DFT results

formula	space group	functional	calculated max. energy gap near EF [eV]	calculated E_gap (HOMO-LUMO) [eV]	experiment
Mg₂Cd₃S₄Te	I-4m2	DFT-LDA	0.785	0.785	-
Ni2Mo3O8	P63mc	mTASK	1.613	1.613	band gap = 1.7 eV (polar hexagonal A2Mo3O8 (kamiokite type), single crystal, optical transmittance)